Calculated properties

In2AlGa3As6 (P1), fixed In2AlGa3P6 cell by DFT (PBEsol) (remark: doubtful) → static dielectric constant ε0 13.5
MgBe5S2Te4 (P3m1) by TPSSh → calculated band gap 1.37 eV
Ca2NH (P-3m1) by HISS+SOC → lowest optical phonon frequency at Γ (imaginary shown as negative) 80.68 cm-1
KInS (P21/m), +3% biaxial strain in the (001) plane by DFT (PBEsol) (remark: without LO-TO splitting) → highest optical phonon frequency at Γ 221 cm-1
HfTi3S3Se5 (P3m1) by rVV10 → electronic density of states near the Fermi level (within about 0.4 eV) 0.335 states/eV per atom, isotropic shear modulus μ (Hill approximation) 23.11 GPa, E_VRH 57.55 GPa, C11 114.1 GPa, C12 26.91 GPa, C13 14.06 GPa
C5H3ClN2O2 (P1) by vdW-DF3-opt1 → mean atomic volume 10.8 A^3/atom [measured: volume 11.50 Å³/atom (100 K, diffraction)]
TiNbGaAl (Pmmm) by AM05 → electronic density of states near the Fermi level (within about 0.2 eV) 0.575 states/eV per atom, average Fermi velocity 4.704 10⁵ m/s
HfCo2Ga (Fm-3m), -3% uniaxial strain along [111] by BEEF-vdW → lowest optical phonon frequency at Γ (imaginary shown as negative) 183.4 cm-1
Na5CuO4 (C2/m) by r2SCAN+D3(BJ) → formation energy per atom -1.30 eV atom⁻¹
Ta2W2CN3 (Pmm2) by DFT (r2SCAN) → ρ(300 K) 21.1 uOhm cm
HfNb2Mo3 (Amm2) by hybrid DFT (HSE06) → mean atomic volume 17.1 A^3/atom
TaNb2Co2Mo (Cmmm), on the lattice of TaNb2W2Mo by DFT (r2SCAN) → electronic density of states near the Fermi level (within about 0.2 eV) 0.766 states/eV per atom, DOS spin polarization near EF -13.58 %, highest spin moment of any atom 1.913 Bohr magnetons